DFT results

trigonal Ga3P2Sb (#156) by PBE (remark: doubtful: the k-mesh, or the interpolation on it, may be too coarse) → Voigt–Reuss–Hill shear modulus 22.73 GPa, aggregate Young's modulus Y (VRH) 60.68 GPa, elastic modulus C11 91.55 GPa, elastic modulus C12 61.11 GPa, elastic modulus C13 28.09 GPa, elastic modulus C33 133.3 GPa
β1-AlCu3 (#225) by SevenNet-0 (machine-learned potential) → cell volume per atom 12.4 Å³/atom
trigonal aluminum vanadium carbide AlVC2 (#156), ε_biax = -2% in the (0001) plane by PBEsol → lattice constant a 3.329 angstrom, c-axis length 8.468 angstrom, density 4.165 g/cm3, average nearest-neighbor distance ⟨dNN⟩ 1.938 angstrom, shortest bond length from V to its first coordination sphere 1.928 angstrom, largest V–ligand distance in the first coordination shell 2.058 angstrom
monoclinic H4N2TeZn (#4) by LDA (remark: doubtful: it includes the strain energy of another functional's geometry) → enthalpy of formation -0.38 eV/atom
Pt (Fm-3m), -1% biaxial strain in the (001) plane by PBE → electronic density of states near the Fermi level (within about 0.2 eV) 1.870 states/eV per atom, average Fermi velocity 4.018 10⁵ m/s, total energy per atom referenced to zero strain 1.717 meV per atom, mean in-plane stress σ∥ (positive = tensile) -2.068 GPa
monoclinic Al3GaNSb3 (#8) by PBEsol → enthalpy of formation -0.10 eV/atom
cubic Gd-Ru-Ga compound Gd3Ru2Ga (#227) by PBE+U → cell volume per atom 21.7 Å³/atom
orthorhombic bismuth lead tantalum oxide BiPb2TaO6 (#25) by PBEsol (remark: without LO-TO splitting) → ω_max(Γ) 817 cm^-1
GeS4Sn, 2D form, -1% in-plane uniaxial strain perpendicular to the shortest lattice vector by MS2 → ionization potential (IP) 6.85 eV
orthorhombic FeMnSeTe (#25) by rev-vdW-DF2 → magnetic moment 0.91 μ_B/atom
monoclinic CN5Nb2Zr4 (#6) by SevenNet-l3i5 (machine-learned potential) → enthalpy of formation -1.36 eV/atom
Li2HfMoO6 (C2), -0.8% biaxial strain in the (010) plane by PET-OMAD-S (machine-learned potential) → cell volume per atom 11.9 Å³/atom
trigonal Eu-Mg-Bi compound EuMg2Bi2 (#164), ε_biax = +1.6% in the (0001) plane by PBEsol → out-of-plane strain normal to (0001) -1.258 %
monoclinic indium gallium aluminum nitride In2Ga3AlN6 (#8), ε_biax = -3% in the (001) plane by LDA → average electron effective mass 0.15 m_e
lead oxide PbO, 2D form by LDA → ionization potential (IP) 5.02 eV
monoclinic Ge4SSeTe2 (#6), ε_biax = -1.5% in the (010) plane by AM05 → cell volume per atom 23.7 Å³/atom
GeSe, 2D form, cell parameters taken from GeS by PBEsol → ionization potential (IP) 3.64 eV
tetrataenite (FeNi) by PBEsol → lattice constant a 2.482 angstrom, c-axis length 3.529 angstrom, density 8.745 g/cm3, average nearest-neighbor distance ⟨dNN⟩ 2.482 angstrom, shortest bond length from Ni to its first coordination sphere 2.482 angstrom, largest Ni–ligand distance in the first coordination shell 2.489 angstrom; vs experimental value: a = 2.533, c = 3.582 Å (tetrataenite, tetraauricupride type, primitive tetragonal cell, Z=1); FeNi (tetrataenite, P4/mmm): density = 8.275 g/cm³ (calculated from cell)
orthorhombic AlAs2B (#24), under uniaxial strain of -1% in the [001] direction by LAK → calculated bandgap energy 1.46 eV
rhombohedral yttrium scandium aluminum nitride Y2ScAlN4 (#160) by PBEsol → cell volume per atom 12.0 Å³/atom
trigonal indium gallium arsenide In2GaAs3 (#156) by PBEsol (remark: without LO-TO splitting) → ω_max(Γ) 247 cm^-1
monoclinic strontium hafnium titanium oxide Sr2HfTiO6 (#12), cell parameters taken from Sr2HfSnO6 by optB88-vdW (remark: doubtful) → direction-averaged hole mass mh (harmonic mean) 1.744 m_e
cubic niobium bismuth antimonide Nb6BiSb (#200), -1.5% (001) biaxial strain, out-of-plane dimension fixed by PBE (remark: doubtful) → electronic density of states near the Fermi level (within about 0.2 eV) 0.436 states/eV per atom
rutile F2Mg (#136), at 2.5 GPa by PW91 → calculated bandgap energy 7.40 eV; vs experimental value: F2Mg (P42/mnm) at ambient pressure: band gap = 12.4 eV (reflectance)
tetragonal gallium aluminum antimonide GaAl3Sb4 (#121) by LDA → enthalpy of formation -0.13 eV/atom
ZrW5N6 (P-31m), +1% uniaxial strain along [1-100], other dimensions held by PBE → electronic density of states near the Fermi level (within about 0.4 eV) 0.438 states/eV per atom, total energy per atom referenced to zero strain 1.721 meV per atom, stress along the uniaxial loading direction (positive for tension) 5.242 GPa
rhombohedral Al4C3 (#166), +1.6% (0001) biaxial strain, out-of-plane dimension fixed by PET-OMat-S (machine-learned potential) → total energy per atom referenced to zero strain 7.570 meV per atom, mean in-plane stress σ∥ (positive = tensile) 6.277 GPa
HgNCl (P21/c), at 4 GPa by PBE → direction-averaged hole mass mh (harmonic mean) 0.531 m_e
Co4NiSi10 (C2/m), -2.4% uniaxial strain along [010] by PBE → calculated bandgap energy 0.00 eV
rock-salt InSb (Fm-3m) by r²SCAN → enthalpy of formation -0.05 eV/atom; vs experimental value: InSb (cubic, F-43m): formation enthalpy = -30.5 kJ/mol, or -0.158 eV/atom (298 K)
L11 CuNi (#166) by LDA (VWN) → electronic density of states near the Fermi level (within about 0.2 eV) 0.842 states/eV per atom, average Fermi velocity 3.541 10⁵ m/s
trigonal gallium aluminum nitride Ga5AlN6 (#157) by PBE → wavenumber of the lowest-lying optical phonon at the Brillouin zone centre (negative if imaginary) 144.2 cm^-1, average ε∞ 5.662, long-wavelength refractive index n∞ averaged over polarisation directions 2.379, signed birefringence (nε − nω) 0.039